Simulation summary

compound; space group; system; theory; result; lab value
Ba4Sr2Ta2O11; Cm; -; r²SCAN; formation energy -3.17 eV per atom; -
Sr2MnTeO6; C2/m; -; r2SCAN+U; volume 13.0 Å³ per atom; -
RbLaTe4; P4/nbm; gap: HSE06, wavelength: 589, thickness: 500; r2SCAN+rVV10 with independent particles and HSE06's gap, at long wavelengths; "long-wave refractive index by independent particles 2.88; long-wave birefringence by independent particles 0.754"; -
Rb3Cr4O12; R3; -; r2SCAN+U; "largest atomic moment 2.43 μB; magnetisation 0.00 T; lead of parallel spins over the best other order -1 meV per magnetic atom"; -
Ba3U2Zr2O13; I4/mmm; spin polarisation off; r²SCAN; formation energy -3.42 eV per atom; -
K2Fe4O7; P-31m; -; r2SCAN+U, at 300 K with vibrations; volume at 300 K with vibrations by r2SCAN+U 12.56 Å³ per atom; -
ZrNiBi; F-43m; -; r²SCAN; "density 9.81 g/cm³; cohesive energy 4.58 eV/atom; states at Fermi level 0.65 per eV per atom"; -
FeF2; I-42d; -; r2SCAN+U; volume 15.1 Å³ per atom; FeF2 (P42/mnm): volume 12.16 Å³/atom (diffraction)